crystal, symmetry, case, measured, method, remark, result
tetragonal CaFeO2, P4/mmm, -, -, PBE+U, -, density of states within about 0.2 eV of the Fermi level 0.117 states/eV per atom; spin polarisation near the Fermi level -16.48 %; largest spin moment on one atom 3.645 μB
CaPd2As2, I4/mmm, "-4.5% biaxial strain in the (001) plane, other dimensions held", -, PET-OMat-S (machine-learned potential), -, "energy relative to the unstrained cell 49.50 meV/atom; mean in-plane stress, positive in tension -9.978 GPa"
rhombohedral CaAsTe3, R-3, -, -, PBE+D3(BJ), -, density 5.067 g/cm³; mean distance to the nearest neighbour 2.684 Å; lattice constant a 7.298 Å; lattice constant c 21.22 Å; mean distance from the As site to its 3 nearest neighbours 2.557 Å
orthorhombic NaLuHf2O6, Pmm2, -, -, revTPSS, doubtful: it includes the strain energy of another functional's geometry, formation energy -3.17 eV/atom
tetragonal GaP, I4mm, P = 1.5 GPa, GaP (F-43m) at ambient pressure: volume 20.24 Å³/atom (diffraction), rVV10, -, volume 18.6 Å³/atom
orthorhombic CSi3, Fmm2, -, -, GFN1-xTB (tight binding), -, volume 16.7 Å³/atom
tetragonal MgGeO2, P4mm, -, -, LAK, -, mean electron effective mass 0.54 m_e
trigonal CrMoN2, P3m1, -, -, PBE, doubtful, density of states within about 0.2 eV of the Fermi level 0.576 states/eV per atom